{"formula": "ordered In0.5Al0.5Sb0.25As0.75", "sg": "P-4m2", "case": "under uniaxial strain of +0.75% in the [001] direction", "xc": "HSE06", "calculated E_g [eV]": 0.99}
{"formula": "Ta2MoCN2", "sg": "Pm", "xc": "r2SCAN", "calculated E_g [eV]": 0.00}
{"formula": "Tl2HfCl2Br4", "sg": "C2/m", "xc": "HSE06", "calculated E_g [eV]": 4.23}
{"formula": "ordered Hg0.25Cd0.75S0.5Se0.5", "sg": "Pmm2", "xc": "HLE17", "calculated E_g [eV]": 1.22}
{"formula": "Be4SeO7", "sg": "F-43m", "xc": "QSGW", "calculated E_g [eV]": 3.85}
{"formula": "SrCaYAgSe4", "sg": "P2/m", "xc": "PBEsol", "calculated E_g [eV]": 0.67}
{"formula": "brownmillerite barium indate", "case": "ε = +2.4% along [100], all other strain components zero", "xc": "r2SCAN", "calculated E_g [eV]": 1.31, "experiment": "Ba2In2O5 (Ima2): optical gap = 2.94 eV (at an unstated temperature, by diffuse reflectance spectroscopy, on a polycrystal)"}
{"formula": "intermetallic NbAu", "sg": "P4/mmm", "xc": "HISS", "calculated E_g [eV]": 0.00}
{"formula": "Cu3Sc3SiSe8", "sg": "P-4", "case": "-3.6% (001) biaxial strain, out-of-plane dimension fixed", "xc": "PBEsol+U", "calculated E_g [eV]": 1.50}
{"formula": "K2PtTe2", "sg": "Cmc21", "xc": "r2SCAN+D3(BJ)-ATM", "calculated E_g [eV]": 1.29}
{"formula": "indium lead antimonide (InPbSb)", "sg": "P3m1", "xc": "revTPSS", "calculated E_g [eV]": 0.00}
{"formula": "ZrOSe", "sg": "P4/nmm", "xc": "HSE06", "calculated E_g [eV]": 1.39}
{"formula": "LaCo2Sn2B", "sg": "P4/mmm", "case": "on the lattice of LaCo2Ga2B", "xc": "PBEsol+DMFT", "calculated E_g [eV]": 0.00}
{"formula": "Rb4HCl2Br", "sg": "P2/m", "case": "under uniaxial strain of -0.5% in the [100] direction", "xc": "GW (G0W0@HSE06)", "calculated E_g [eV]": 6.34}
{"formula": "intermetallic ScCuNiSn", "sg": "F-43m", "xc": "HSE06", "calculated E_g [eV]": 0.00}
{"formula": "molybdenum niobium tantalum carbide (MoNb2TaC4)", "sg": "Pmmm", "xc": "r2SCAN+D3(BJ)-ATM", "calculated E_g [eV]": 0.00}